Co2PtAl4 in Cm, on the lattice of Co2NiAl4 by r²SCAN => average DOS within approximately ±0.2 eV of the Fermi level 0.344 states/eV per atom, spin polarization near EF -24.09 %, max. atomic spin moment ms 0.929 μ_B
ZrTe₂, freestanding sheet, +1.5% biaxial strain in its plane by GGA-PBEsol => average nearest-neighbor distance 2.890 Å, vertical distance between the top and bottom atoms 3.575 Å, minimum first-shell distance around Zr 2.890 Å, maximum first-shell bond length around zirconium 2.890 Å
Sc2MnSiN4 in P-6m2 by GGA-PBEsol => average DOS within approximately ±0.2 eV of the Fermi level 0.253 states/eV per atom, spin polarization near EF -37.82 %, max. atomic spin moment ms 3.253 μ_B
Si5Ge4Sn in R3m by GFN1-xTB (tight binding) => average volume per atom 23.7 A^3/atom
InSb-I by DFT-LDA => Voigt–Reuss–Hill shear modulus 21.33 GPa, Hill-averaged Young's modulus 55.47 GPa, stiffness matrix element C11 65.16 GPa, stiffness matrix element C12 36.76 GPa, stiffness matrix element C44 28.03 GPa, isotropic Poisson ratio (VRH) 0.300 [observed: shear modulus = 24.2 GPa (zincblende, isotropic polycrystal average), Young's modulus = 61.9 GPa (zincblende, isotropic polycrystal average), C11 = 67.2 GPa (single crystal, 298 K, adiabatic), C12 = 36.7 GPa (zincblende, 298 K), C44 = 30.2 GPa (cubic, single crystal, 298 K), Poisson's ratio = 0.298 (isotropic average of measured elastic constants)]
Ba₂TiMoO₆ in Fm3̄m by DFT-LDA (remark: doubtful: it includes the strain energy of another functional's geometry) => formation energy per atom -3.15 eV per atom
ordered Mg₀.₂₅Cd₀.₁₂₅Zn₀.₆₂₅O in Cm, +1% biaxial strain in the (001) plane by DFT-LDA => conduction-band effective mass 0.20 m0
LiLaAg₂ in P4/mmm, +1.6% uniaxial strain along [110], other dimensions held by GGA-PBEsol => average nearest-neighbor distance 3.097 Å, minimum first-shell distance around La 3.097 Å, maximum first-shell bond length around lanthanum 3.731 Å
ScPb2NbO6 in Pmm2 by B3LYP => calculated Eg 3.88 eV [observed: ScPb2NbO6 (alloy, Pm-3m): band gap = 3.2 eV (optical absorption edge)]
VMoSSeTe₂ in P3m1, at 0.5 GPa by DFT-LDA => magnetic moment 0.11 μB/atom
CdS in P6₃mc, on the lattice of HgS by PET-OMat-S (machine-learned potential) => stiffness matrix element C44 16.08 GPa, isotropic Poisson ratio (VRH) 0.327, polycrystalline longitudinal elastic wave velocity vl 3.973 km/s, vt (polycrystal) 2.015 km/s, elastic-constant Debye temperature TD 224.1 K [observed: unstrained CdS (P63mc): C44 = 14.9 GPa, Poisson's ratio = 0.38, Debye temperature = 219 K; unstrained CdS (wurtzite, P63mc): longitudinal speed of sound = 4.24 km/s, transverse speed of sound = 1.84 km/s]
Mn2AlO4 in Imma by GGA-PBE => lattice constant a 6.071 Å, unit-cell parameter b 6.072 Å, cell length c 8.059 Å, ρ 4.491 g/cc, average nearest-neighbor distance 1.866 Å
rock-salt AgCl in Fm-3m, +3% biaxial strain in the (110) plane by PBE0@PBE => calculated Eg 2.88 eV [observed: unstrained AgCl (Fm-3m): band gap = 3.25 eV (indirect)]
ordered Sc₀.₈Al₀.₂N in C2/m by GGA-PBE (remark: doubtful: the gap is so narrow that the bands may be inverted) => conduction-band effective mass 0.26 m0
ordered AgTa₀.₅Nb₀.₅O₃ in R3̄ by MS2 => formation energy per atom -1.94 eV per atom
ordered Ta₀.₂₅Nb₀.₇₅Sb in Pmm2 by GGA-PBE (remark: without LO-TO splitting) => maximum zone-center phonon frequency (no LO-TO splitting) 230 cm^-1
tetragonal TlInSe₂ in I4/mcm by GGA-PBEsol => min. optical phonon freq. at Γ (imag. as negative) 18.10 cm^-1
VPtS₂Se₂ in P3̄m1 by WC => average DOS within approximately ±0.2 eV of the Fermi level 0.488 states/eV per atom, spin polarization near EF 74.76 %, max. atomic spin moment ms 1.476 μ_B
ε-FeSi in P2₁3 by SevenNet-l3i5 (machine-learned potential) => average volume per atom 11.0 A^3/atom
Mo₂PtCo in P3m1 by LAK => calculated Eg 0.00 eV
Ho₂Co₃Zn₁₂Si₂ in R3̄m by GGA-PBE => lattice constant a 8.730 Å, cell length c 12.84 Å
WMoTe4 in P-6m2 by MACE-MPA-0+D3(BJ) (machine-learned potential) => formation energy per atom -0.18 eV per atom
In₂AlP₃ in Cc by HSE06@PBE => calculated Eg 2.24 eV
ordered Cd₀.₅Zn₀.₅Se₀.₅Te₀.₅ in Pm, -2% biaxial strain in the (001) plane by HSE06@PBE => calculated lowest direct bandgap 1.345 eV